Benchmark for BiCuW2O8 (P-1)

Direct gap. Calculations give 2.44 eV with HSE, 1.35 eV with GGA-PBE and 1.43 eV with r²SCAN. Experiment gives 1.97 eV (smallest direct gap, triclinic, powder, steady-state photoluminescence) and 1.95 eV (smallest direct gap, triclinic, powder, UV-vis absorption).